LDA gives AlCo₃ [Fm3̄m] a density of states within about 0.4 eV of the Fermi level of 1.314 states/eV per atom, a spin polarisation near the Fermi level of -64.73 % and a largest spin moment on one atom of 1.548 μB.
PBEsol predicts that PtSnZr₂ [C2/m] ((2+2) SL) has a mean distance from Sn to its 9 nearest neighbours of 2.978 Å and a mean distance from Pt to its 9 nearest neighbours of 2.840 Å.
r2SCAN gives RuRhCo [Pmm2] a net magnetic moment of 0.82 μB/atom.
r2SCAN predicts that Sc2ZrO [P63/mmc] has a formation energy of -1.61 eV/atom.
PBEsol predicts that HgP₂ [P6₃/mmc] has a lattice constant a of 3.237 Å, a density of 6.819 g/cm³, a mean distance to the nearest neighbour of 2.578 Å and a mean distance from P to its 3 nearest neighbours of 2.249 Å.
SCAN+rVV10 gives In₄Sr₃BaP₄ [I4mm] a density of states within about 0.4 eV of the Fermi level of 0.252 states/eV per atom.
PBEsol+DMFT gives Ti2FeRh [Fm-3m] a largest lasting moment of a d shell in the paramagnet of 0.502 μB, a largest instantaneous moment of a d shell of 1.783 μB and a mass enhancement of the quasiparticles of 1.401.
When TiS (R-3m) is measured, the volume is 14.86 Å³/atom (diffraction). GFN1-xTB (tight binding) predicts that TiS [P-6m2] has a volume of 15.7 Å³/atom.
SevenNet-l3i5 (machine-learned potential) gives damiaoite (In₂Pt) a formation energy of -0.49 eV/atom.
HISS gives a 2D slab of GeP (180°-twisted bilayer, P-on-Ge stacking) a theoretical band gap of 1.60 eV.
vdW-DF3-opt2 gives purple plague (Al₂Au) [Fm3̄m] a density of states within about 0.4 eV of the Fermi level of 0.303 states/eV per atom.
LDA predicts that Nb2Fe [I4/mmm] has a formation energy of -0.01 eV/atom.
r2SCAN+D3(BJ) gives VCa₂O₃ [P3̄m1] (remark: not the ground state; doubtful: it includes the strain energy of another functional's geometry) a formation energy of -2.90 eV/atom.
r2SCAN gives Sn₂PtSrGe [I4mm] a formation energy of -0.66 eV/atom.
HSE06 gives GaAlAg₂S₄ [I4̄] ((1+1) SL) a volume of 21.5 Å³/atom.
PBEsol gives TaAsP [Cm] a formation energy of -0.63 eV/atom.